{"compound": "tetragonal WGeSi", "space_group": "#107", "method": "DFT-PBEsol", "lattice constant a [Å]": 3.254, "lattice constant c [Å]": 8.003, "density [g/cm³]": 11.15, "mean distance to the nearest neighbour [Å]": 2.626}
{"compound": "L1₁-ordered PtCu", "method": "DFT-PBEsol", "lattice constant a [Å]": 2.705, "lattice constant c [Å]": 12.70, "density [g/cm³]": 16.02, "mean distance to the nearest neighbour [Å]": 2.630, "shortest distance from Pt to its first shell of neighbours [Å]": 2.630, "longest distance from Pt to its first shell of neighbours [Å]": 2.705, "experiment": "a = 2.7, c = 12.9 Å (L1_1 (rhombohedral, ordered)); PtCu (hongshiite, R-3m): density = 15.75 g/cm³"}
{"compound": "tetragonal Pb2SnSe3", "space_group": "#139", "method": "DFT-PBEsol", "lattice constant a [Å]": 4.279, "lattice constant c [Å]": 18.16, "density [g/cm³]": 7.695, "mean distance to the nearest neighbour [Å]": 2.997}
{"compound": "tetragonal lead titanate", "system": "-1% biaxial strain in the (001) plane", "method": "DFT-PBEsol", "lattice constant a [Å]": 3.823, "density [g/cm³]": 7.810, "mean distance to the nearest neighbour [Å]": 1.982, "shortest distance from O to its first shell of neighbours [Å]": 1.754, "longest distance from O to its first shell of neighbours [Å]": 1.961, "strain normal to the (001) plane [%]": 3.504, "experiment": "unstrained PbTiO3 (macedonite, tetragonal perovskite, P4mm): density = 7.82 g/cm³; unstrained PbTiO3 (tetragonal perovskite, P4mm): a = 3.904, c = 4.152 Å (300 K)"}
{"compound": "B2 osmium monosilicide", "method": "DFT-PBEsol", "lattice constant a [Å]": 2.938, "density [g/cm³]": 14.29, "mean distance to the nearest neighbour [Å]": 2.545, "mean distance from Os to its 8 nearest neighbours [Å]": 2.545, "experiment": "a = 2.96 Å (B2), density = 13.98 g/cm³ (CsCl type)"}
{"compound": "hexagonal lanthanum oxide", "space_group": "#164", "method": "DFT-PBEsol", "lattice constant a [Å]": 3.910, "lattice constant c [Å]": 6.045, "density [g/cm³]": 6.760, "mean distance to the nearest neighbour [Å]": 2.421, "experiment": "a = 3.937, c = 6.132 Å (P-3m1 lanthanum oxide, powder XRD), density = 6.51 g/cm³ (theoretical full density)"}
{"compound": "trigonal ScAlN2", "space_group": "#156", "system": "+1.6% biaxial strain in the (0001) plane", "method": "DFT-PBEsol", "lattice constant a [Å]": 3.379, "lattice constant c [Å]": 4.955, "density [g/cm³]": 3.387, "mean distance to the nearest neighbour [Å]": 1.946, "shortest distance from N to its first shell of neighbours [Å]": 1.887, "longest distance from N to its first shell of neighbours [Å]": 2.150}
{"compound": "hexagonal diamond silicon", "system": "at 2 GPa", "method": "DFT-PBEsol", "lattice constant a [Å]": 3.797, "lattice constant c [Å]": 6.282, "density [g/cm³]": 2.378, "mean distance to the nearest neighbour [Å]": 2.331, "shortest distance from Si to its first shell of neighbours [Å]": 2.331, "longest distance from Si to its first shell of neighbours [Å]": 2.348, "experiment": "Si (Fd-3m) at ambient pressure: density = 2329 kg/m³ (293 K); Si (δ, hP4, P63/mmc) at ambient pressure: a = 3.8, c = 6.28 Å (metastable, decompressed from β-Si)"}
{"compound": "H-phase Ti2AlC", "system": "-2% biaxial strain in the (0001) plane", "method": "DFT-PBEsol", "lattice constant a [Å]": 2.977, "lattice constant c [Å]": 13.76, "density [g/cm³]": 4.237, "mean distance to the nearest neighbour [Å]": 2.267, "shortest distance from Ti to its first shell of neighbours [Å]": 2.070, "longest distance from Ti to its first shell of neighbours [Å]": 2.070, "experiment": "unstrained Ti2AlC (P63/mmc): a = 3.04, c = 13.6 Å (powder, XRD), density = 4.11 g/cm³ (theoretical density from lattice parameters)"}
{"compound": "rock-salt lanthanum monosulfide", "space_group": "#225", "system": "at 1.5 GPa", "method": "DFT-PBEsol", "lattice constant a [Å]": 5.774, "density [g/cm³]": 5.898, "mean distance to the nearest neighbour [Å]": 2.887, "shortest distance from La to its first shell of neighbours [Å]": 2.887, "longest distance from La to its first shell of neighbours [Å]": 2.887, "change in volume [%]": -1.582, "experiment": "LaS (cubic, Fm-3m) at ambient pressure: density = 5.61 g/cm³ (298 K); LaS (rock-salt, Fm-3m) at ambient pressure: a = 5.84 Å"}
{"compound": "rhombohedral NaNCO", "space_group": "#160", "system": "-1% biaxial strain in the (0001) plane", "method": "DFT-r2SCAN", "lattice constant a [Å]": 3.525, "lattice constant c [Å]": 15.14, "density [g/cm³]": 1.987, "mean distance to the nearest neighbour [Å]": 1.502, "shortest distance from N to its first shell of neighbours [Å]": 1.185, "longest distance from N to its first shell of neighbours [Å]": 1.185, "experiment": "unstrained NaNCO (F5_1 type, R3m): density = 1.937 g/cm³; unstrained NaNCO (R3m): a = 3.576, c = 15.1 Å"}
{"compound": "beta-brass (CuZn)", "space_group": "#221", "system": "-2% biaxial strain in the (111) plane", "method": "DFT-PBEsol", "lattice constant a [Å]": 2.882, "density [g/cm³]": 8.951, "mean distance to the nearest neighbour [Å]": 2.478, "shortest distance from Cu to its first shell of neighbours [Å]": 2.478, "longest distance from Cu to its first shell of neighbours [Å]": 2.550, "strain normal to the (111) plane [%]": 1.220, "experiment": "unstrained CuZn (zhanghengite, Pm-3m): density = 8.32 g/cm³ (calculated from X-ray cell); unstrained CuZn (β-brass, CsCl type, Pm-3m): a = 2.94 Å (298 K)"}
{"compound": "tetragonal lanthanum oxychloride", "space_group": "#129", "system": "at 4.5 GPa", "method": "DFT-PBEsol", "lattice constant a [Å]": 4.014, "lattice constant c [Å]": 6.694, "density [g/cm³]": 5.862, "mean distance to the nearest neighbour [Å]": 2.564, "shortest distance from Cl to its first shell of neighbours [Å]": 3.004, "longest distance from Cl to its first shell of neighbours [Å]": 3.327, "experiment": "LaOCl (P4/nmm) at ambient pressure: density = 5.41 g/cm³; LaOCl (PbFCl type, P4/nmm) at ambient pressure: a = 4.11, c = 6.86 Å"}
{"compound": "cubic Li2CuSb", "space_group": "#216", "system": "-2% uniaxial strain along [111]", "method": "DFT-PBEsol", "lattice constant a [Å]": 6.221, "density [g/cm³]": 5.498, "mean distance to the nearest neighbour [Å]": 2.648, "shortest distance from Cu to its first shell of neighbours [Å]": 2.645, "longest distance from Cu to its first shell of neighbours [Å]": 2.710, "mean transverse strain [%]": 0.195}
{"compound": "rhombohedral RbYS2", "space_group": "#166", "system": "-0.8% biaxial strain in the (0001) plane", "method": "DFT-PBEsol", "lattice constant a [Å]": 3.986, "lattice constant c [Å]": 22.78, "density [g/cm³]": 3.790, "mean distance to the nearest neighbour [Å]": 2.868, "shortest distance from S to its first shell of neighbours [Å]": 2.735, "longest distance from S to its first shell of neighbours [Å]": 2.735, "experiment": "unstrained RbYS2 (R-3m): a = 4.044 Å (X-ray diffraction)"}
{"compound": "B3 beryllium selenide", "system": "at 3 GPa", "method": "DFT-PBEsol", "lattice constant a [Å]": 5.081, "density [g/cm³]": 4.456, "mean distance to the nearest neighbour [Å]": 2.200, "shortest distance from Be to its first shell of neighbours [Å]": 2.200, "longest distance from Be to its first shell of neighbours [Å]": 2.200, "change in volume [%]": -3.451, "experiment": "BeSe (sphalerite, F-43m) at ambient pressure: a = 5.139 Å (298 K), density = 4.315 g/cm³"}
{"compound": "trigonal CaZn2As2", "space_group": "#164", "system": "at 2 GPa", "method": "DFT-PBEsol", "lattice constant a [Å]": 4.090, "lattice constant c [Å]": 6.831, "density [g/cm³]": 5.382, "mean distance to the nearest neighbour [Å]": 2.576, "shortest distance from Ca to its first shell of neighbours [Å]": 2.936, "longest distance from Ca to its first shell of neighbours [Å]": 2.936, "experiment": "CaZn2As2 (CaAl2Si2 type, P-3m1) at ambient pressure: density = 5.06 g/cm³ (X-ray density, X-ray diffraction); CaZn2As2 (P-3m1) at ambient pressure: a = 4.162, c = 7.01 Å (diffraction)"}
{"compound": "B1 barium sulfide", "system": "at 3 GPa", "method": "DFT-PBEsol", "lattice constant a [Å]": 6.224, "density [g/cm³]": 4.667, "mean distance to the nearest neighbour [Å]": 3.112, "shortest distance from S to its first shell of neighbours [Å]": 3.112, "longest distance from S to its first shell of neighbours [Å]": 3.112, "change in volume [%]": -5.505, "experiment": "BaS (cubic, Fm-3m) at ambient pressure: density = 4.25 g/cm³ (298 K); BaS (face-centered cubic, Fm-3m) at ambient pressure: a = 6.37 Å"}
{"compound": "cubic HfRh3", "space_group": "#221", "method": "DFT-PBEsol", "lattice constant a [Å]": 3.894, "density [g/cm³]": 13.70, "mean distance to the nearest neighbour [Å]": 2.754, "experiment": "a = 3.911 Å (Cu3Au type)"}
{"compound": "trigonal CdZnSSe", "space_group": "#156", "method": "DFT-PBEsol", "lattice constant a [Å]": 4.044, "lattice constant c [Å]": 6.645, "density [g/cm³]": 5.096, "mean distance to the nearest neighbour [Å]": 2.401}
{"compound": "rhombohedral Zn2STe", "space_group": "#160", "system": "+1.5% biaxial strain in the (0001) plane", "method": "DFT-PBEsol", "lattice constant a [Å]": 4.105, "lattice constant c [Å]": 19.67, "density [g/cm³]": 5.041, "mean distance to the nearest neighbour [Å]": 2.410, "shortest distance from S to its first shell of neighbours [Å]": 2.309, "longest distance from S to its first shell of neighbours [Å]": 2.449}
{"compound": "trigonal yttrium oxyfluoride", "method": "DFT-PBEsol", "lattice constant a [Å]": 3.773, "lattice constant c [Å]": 18.81, "density [g/cm³]": 5.322, "mean distance to the nearest neighbour [Å]": 2.304, "experiment": "a = 3.797, c = 18.89 Å (powder, X-ray diffraction), density = 5.23 g/cm³ (rhombohedral, powder, X-ray density, X-ray diffraction)"}
{"compound": "KI", "space_group": "Fm-3m", "system": "at 1 GPa", "method": "DFT-PBEsol", "lattice constant a [Å]": 6.855, "density [g/cm³]": 3.423, "mean distance to the nearest neighbour [Å]": 3.427, "shortest distance from K to its first shell of neighbours [Å]": 3.427, "longest distance from K to its first shell of neighbours [Å]": 3.427, "change in volume [%]": -6.693, "experiment": "KI (cubic, Fm-3m) at ambient pressure: a = 7.066 Å, density = 3.13 g/cm³ (specific gravity)"}
{"compound": "monoclinic BaMg2Sb2", "space_group": "#12", "method": "DFT-PBEsol", "lattice constant a [Å]": 8.244, "lattice constant b [Å]": 4.763, "lattice constant c [Å]": 8.060, "density [g/cm³]": 4.507, "mean distance to the nearest neighbour [Å]": 3.007, "mean distance from Sb to its 4 nearest neighbours [Å]": 2.893, "experiment": "BaMg2Sb2 (Al2CaSi2 type, P-3m1): density = 4.47 g/cm³ (X-ray density)"}
{"compound": "zincite (zinc oxide)", "system": "-0.5% biaxial strain in the (0001) plane", "method": "DFT-PBEsol", "lattice constant a [Å]": 3.215, "lattice constant c [Å]": 5.243, "density [g/cm³]": 5.758, "mean distance to the nearest neighbour [Å]": 1.966, "shortest distance from Zn to its first shell of neighbours [Å]": 1.966, "longest distance from Zn to its first shell of neighbours [Å]": 1.973, "experiment": "unstrained ZnO (wurtzite, P63mc): a = 3.247 Å (4 K, X-ray powder diffraction); unstrained ZnO (zincite, P63mc): density = 5.68 g/cm³ (specific gravity)"}
{"compound": "tetragonal Ga3NP2", "space_group": "#119", "system": "-0.75% biaxial strain in the (001) plane", "method": "DFT-PBEsol", "lattice constant a [Å]": 3.613, "lattice constant c [Å]": 15.33, "density [g/cm³]": 4.733, "mean distance to the nearest neighbour [Å]": 2.178, "shortest distance from N to its first shell of neighbours [Å]": 2.059, "longest distance from N to its first shell of neighbours [Å]": 2.059}
{"compound": "cubic zinc selenide", "system": "+1% biaxial strain in the (111) plane", "method": "DFT-PBEsol", "lattice constant a [Å]": 5.655, "density [g/cm³]": 5.302, "mean distance to the nearest neighbour [Å]": 2.441, "shortest distance from Zn to its first shell of neighbours [Å]": 2.441, "longest distance from Zn to its first shell of neighbours [Å]": 2.452, "strain normal to the (111) plane [%]": -0.659, "experiment": "unstrained ZnSe (cubic, F-43m): a = 5.67 Å, density = 5.266 g/cm³ (300 K)"}
{"compound": "2H-aluminum nitride", "system": "+4.5% biaxial strain in the (0001) plane", "method": "DFT-PBEsol", "lattice constant a [Å]": 3.255, "lattice constant c [Å]": 4.828, "density [g/cm³]": 3.073, "mean distance to the nearest neighbour [Å]": 1.915, "shortest distance from Al to its first shell of neighbours [Å]": 1.915, "longest distance from Al to its first shell of neighbours [Å]": 1.944, "experiment": "unstrained AlN (hcp, P63mc): a = 3.11, c = 4.975 Å; unstrained AlN (wurtzite, P63mc): density = 3.26 g/cm³ (300 K)"}
{"compound": "trigonal BaAlGeH", "space_group": "#156", "method": "DFT-PBEsol", "lattice constant a [Å]": 4.330, "lattice constant c [Å]": 5.103, "density [g/cm³]": 4.770, "mean distance to the nearest neighbour [Å]": 2.148, "shortest distance from H to its first shell of neighbours [Å]": 1.741, "longest distance from H to its first shell of neighbours [Å]": 1.741, "experiment": "a = 4.345 Å (powder diffraction)"}
{"compound": "6H-silicon carbide", "space_group": "#186", "system": "+1.6% uniaxial strain along [0001]", "method": "DFT-PBEsol", "lattice constant a [Å]": 3.076, "lattice constant c [Å]": 15.36, "density [g/cm³]": 3.174, "mean distance to the nearest neighbour [Å]": 1.890, "shortest distance from C to its first shell of neighbours [Å]": 1.889, "longest distance from C to its first shell of neighbours [Å]": 1.917, "experiment": "unstrained SiC (moissanite, P63mc): a = 3.08, c = 15.07 Å (6 formula units per cell); unstrained SiC (α (6H), P63mc): density = 3.2 g/cm³"}
{"compound": "trigonal magnesium antimonide", "method": "DFT-PBEsol", "lattice constant a [Å]": 4.555, "lattice constant c [Å]": 7.182, "density [g/cm³]": 4.071, "mean distance to the nearest neighbour [Å]": 2.877, "experiment": "a = 4.57, c = 7.23 Å (La2O3 type (D5_2)), density = 4.09 g/cm³"}
{"compound": "cooperite (platinum(II) sulfide)", "method": "DFT-PBEsol", "lattice constant a [Å]": 3.473, "lattice constant c [Å]": 6.066, "density [g/cm³]": 10.31, "mean distance to the nearest neighbour [Å]": 2.305, "shortest distance from Pt to its first shell of neighbours [Å]": 2.305, "longest distance from Pt to its first shell of neighbours [Å]": 2.305, "experiment": "a = 3.47, c = 6.11 Å (X-ray powder diffraction), density = 10.25 g/cm³"}